First-principles data

When MnP-type VAs (spin-paired calculation) is calculated with r2SCAN+rVV10, the heat of formation is -0.60 eV/atom.

We ran PBEsol on CaPt₄Ga₂(101) surface [P4₂/mnm, #136] and found that its surface energy σ is 1.57 J/m2.

When RuO2 [P42/mnm] is calculated with PBEsol, the B_0 is 284 GPa. In experiments on it, the bulk modulus is 270 GPa (rutile, isothermal).

We ran HSE06 on SmAgO₂ [R3̄m, #166] and found that its heat of formation is -2.27 eV/atom.

When MnSI [Pmmn] is calculated with r2SCAN+rVV10, the energy of exfoliation is 16.0 meV/Å^2 and the exfoliation energy E_exf (dispersion term omitted) is 3.27 meV/Å^2.

When HfZr₂N₄ [Pnma, #62] is calculated with HSE06, the cell volume per atom is 12.2 Å3/atom.

When Hᵢ in Mg₃Pd [P6₃cm, #185] is calculated with r²SCAN, the change in the cell's net magnetic moment due to a single hydrogen interstitial is 0.00 Bohr magnetons.

When ScMo [P4/nmm, #129] is calculated with r2SCAN+rVV10, the Wulff shape elongation is 1, the flatness of the Wulff construction is 1.87, the area fraction of the dominant facet family in the Wulff shape is 46 %, the weighted surface energy of the Wulff shape is 1.578 J/m2, the E_f of a 5 nm nanoparticle is 0.299 eV/atom and the sphericity of the Wulff shape is 0.85.

We ran r²SCAN on Heusler Rh₂MnGe(110) surface and found that its work function is 4.68 eV.

We ran r²SCAN on Ta4Nb2Fe7 [R-3m] and found that its shear elastic modulus is 99 GPa and its Young modulus is 253 GPa.

When TiO₂-II is calculated with HSE06, the calculated VBM–CBM gap is 4.24 eV. When TiO2 (Pbcn) is measured, the band gap is 3.18 eV (powder, nanostructure, valence-loss EELS and UV-VIS diffuse reflectance).

When Sr₈Al₁₁NbO₂₄Se₂ [P4̄, #81] is calculated with r²SCAN, the B_0 is 79 GPa.

We ran r2SCAN+rVV10 on CsAs₃O₈ [C2/c, #15] and found that its heat of formation is -1.51 eV/atom.

When ZrPd2Si2 [I4/mmm] is calculated with r²SCAN, the shear elastic modulus is 63 GPa and the Young modulus is 168 GPa.

When the (001) surface of BaPd2Ga [Pmmn] is calculated with r2SCAN+rVV10, the work function is 1.99 eV.

We ran r2SCAN+U on NaSr₉Fe₅Mo₅O₃₀ [I4̄, #82] and found that its cell volume per atom is 12.2 Å3/atom.

We ran HSE06 on cubic HfMo₂O₈ [P2₁3, #198] and found that its calculated smallest direct band-gap energy E_g,dir is 5.09 eV.

When Mg3WN4 [Pmn21] is calculated with r²SCAN, the flatness of the Wulff construction is 1.17 and the weighted surface energy of the Wulff shape is 1.45 J/m2.

When Zn₂Si₂As₃P [C2, #5] is calculated with r²SCAN, the density ρ is 4.42 g/cm^3, the ΔE vs. competing phases is 3 meV/atom and the E_coh is 3.33 eV/atom.

We ran r2SCAN+rVV10 on BaUSi2O8 [Cmcm] and found that its density ρ is 5.28 g/cm^3, its ΔE vs. competing phases is 11 meV/atom and its E_coh is 6.64 eV/atom.

When Bi₂ZrO₅ [Pnma, #62] is calculated with HSE06, the calculated smallest direct band-gap energy E_g,dir is 2.41 eV and the calculated band-gap energy (incl. SOC) is 2.01 eV.

When Ba₃ZnO₄ [Pnma, #62] is calculated with r²SCAN, the magnetic moment is 0.00 μB/atom.

When PdCu₂₄Al₇ [Imm2, #44] is calculated with r²SCAN, the heat of formation is -0.19 eV/atom.

When Y4MgS2 [Cmcm] is calculated with PBEsol, the B_0 is 68 GPa.

We ran r²SCAN on Sr₂Pt₃O₈ [C2/m, #12] and found that its weighted surface energy of the Wulff shape is 1.13 J/m2, its area fraction of the dominant facet family in the Wulff shape is 25 %, its flatness of the Wulff construction is 1.39, its Wulff shape elongation is 1.12, its sphericity of the Wulff shape is 0.91 and its E_f of a 5 nm nanoparticle is -1.363 eV/atom.

We ran r²SCAN on Mg₇CdZn₁₆S₂₄(010) surface [Pm, #6] and found that its surface energy σ is 0.49 J/m2.

When Hf₂BN [Cmcm, #63] is calculated with r²SCAN, the Wulff shape elongation is 1.01, the flatness of the Wulff construction is 1.18, the area fraction of the dominant facet family in the Wulff shape is 54 %, the weighted surface energy of the Wulff shape is 2.04 J/m2, the E_f of a 5 nm nanoparticle is -1.128 eV/atom and the sphericity of the Wulff shape is 0.871.

When Fe₇Ge(112) surface [I4/mmm, #139] is calculated with r²SCAN, the work function is 4.14 eV.

When Mo₃Mn₃B₄(122) surface [Amm2, #38] is calculated with RPBE (remark: on the MoB side of (122), next to Mn and Mo, at a higher saddle than the lowest, with the bond at 1.27 Å), the DFT-RPBE transition state energy for dissociative chemisorption of N₂ is 0.69 eV.

When hexagonal CdTe is calculated with G0W0 with spin-orbit coupling, the calculated VBM–CBM gap is 1.59 eV. In experiments on CdTe (P63mc), the band gap is 1.47 eV (film, UV-Vis absorption).

We ran r²SCAN on L12 AgAu3 [Pm-3m] and found that its magnetic moment is 0.00 μB/atom.

When Co₂Te₃O₈ [C2/c, #15] is calculated with r²SCAN, the shear elastic modulus is 29 GPa and the Young modulus is 74 GPa.